formula, symmetry, system, method, remark, result, experiment
Na3AlP2, Ibam, -, r2SCAN+rVV10, -, calculated minimum direct energy gap 2.16 eV, -
KCaI3, R-3, -, HSE06, -, calculated minimum direct energy gap 5.30 eV; calculated SOC-corrected band gap 4.94 eV, -
GaSe, P2/m, -, r2SCAN+rVV10, -, average electron effective mass 0.36 mₑ, GaSe (phase not stated): electron mass 0.5 m_e (in the basal plane)
CsH2PO4, Fdd2, -, r2SCAN, -, high-frequency dielectric constant ε_∞ (r2SCAN) 2.34, -
NaNiCu3As2, R3m, -, "r2SCAN, from the Fermi surface", -, average plasma frequency 4.00 eV, -
YI, R-3m, -, r2SCAN+rVV10, -, smallest eigenvalue of the plasma frequency tensor 0.98 eV; solar absorptance of a flat surface 72 %; −ε_1/ε_2 at 633 nm 0.00; reflectance at 633 nm 28 %; visible light transmittance of a film 10 nm thick 47 %; absolute reflectance anisotropy between polarizations at 633 nm 5 points, -
AgVO3, R3c, -, r2SCAN, -, calculated density 6.14 g/cc; energy relative to competing phases 93 meV/atom; E_coh 4.97 eV/atom, AgVO3 (orthorhombic): density 5200 kg/m³
YZnAsO, P4/nmm, temperature: 300, PBEsol, -, "lattice thermal conductivity along the most conductive direction at 300 K from the Boltzmann transport equation with PBEsol 5.92 W m⁻¹ K⁻¹; κ_L along the lowest-κ_L direction (PBEsol, 300 K) 2.85 W m⁻¹ K⁻¹; κ_L,max/κ_L,min (PBEsol, 300 K) 2.1; orientation-averaged κ_ph at 300 K with all elements monoisotopic, from PBEsol Boltzmann transport 4.92 W m⁻¹ K⁻¹; average phonon linewidth-to-frequency ratio at 300 K from the Boltzmann transport equation with PBEsol 2.5 %; fraction of lattice thermal conductivity due to wave-like tunneling at 300 K from the Boltzmann transport equation with PBEsol 3 %", -
h-GaTe, -, -, HSE06, -, calculated bandgap energy 0.9 eV, "GaTe (P63/mmc): smallest direct gap 1.45 eV (film, optical transmission)"
Cs2AgYCl6, Fm-3m, -, r2SCAN+rVV10, -, magnetic moment per atom 0.0 μB/atom, -
TbNiPdP2, I-4m2, -, r2SCAN, -, cell volume per atom 15 A^3/atom, -
TaSbO4, Pna2_1, -, r2SCAN+rVV10, -, orientation-averaged dn/dp 9.25 10⁻³ per GPa; largest stress-optical coefficient 10.33 per TPa; max. AOFM for longitudinal acoustic waves 16.1 10⁻¹⁵ s³/kg; max. Brillouin FOM (n⁷p²/ρv) 684.5 10⁻⁹ m² s/kg, -
LiZn4P3, R-3m, -, r2SCAN, -, magnetic moment per atom 0.0 μB/atom, -
SrThN2, R-3m, -, "HSE06, on the structure from r2SCAN+rVV10, of the electrons alone, at long wavelengths", -, HSE06 birefringence 0.212; refractive index from the HSE06 hybrid functional 2.532, -
antifluorite K2S, -, -, r2SCAN+rVV10, -, cell volume per atom 33 A^3/atom, volume 33.65 Å³/atom (diffraction)
Rh3CdIn2, P4/mmm, -, r2SCAN, -, magnetic moment per atom 0.0 μB/atom, -
CaPtSi3, Cmm2, -, r2SCAN, -, magnetic moment per atom 0.0 μB/atom, -
NaSbBr4, Pnna, -, "r2SCAN+rVV10 with independent particles and HSE06's gap, at 589 nm", -, birefringence at 589 nm (if below the direct band gap) 0.100; refractive index at 589 nm (for photon energies below the direct gap) 2.31, -
LiBi2SbO6, P2_1/c, -, r2SCAN, without LO-TO splitting, highest Γ-point phonon frequency 637 cm-1, -
K2Tl2SiTe4, Cc, -, r2SCAN+rVV10, -, magnetic moment per atom 0.0 μB/atom, -
ZrCd, P4/mmm, -, anisotropic Eliashberg theory in PBEsol, -, critical temperature within the anisotropic Migdal–Eliashberg formalism 0.0 K, -
LiZnVO4, Cmcm, -, r2SCAN, -, calculated density 4.15 g/cc; energy relative to competing phases 23 meV/atom; E_coh 5.03 eV/atom, "LiZnVO4 (spinel, Fd-3m): density 4.34 g/cm³ (high-pressure spinel form, X-ray density)"
RbAuTe, Pmma, -, r2SCAN+rVV10, -, calculated density 6.41 g/cc; energy relative to competing phases -52 meV/atom; E_coh 3.12 eV/atom, -
ordered Na0.5Li0.5WNF4, P-4m2, -, PBE, -, magnetic moment per atom 0.0 μB/atom, -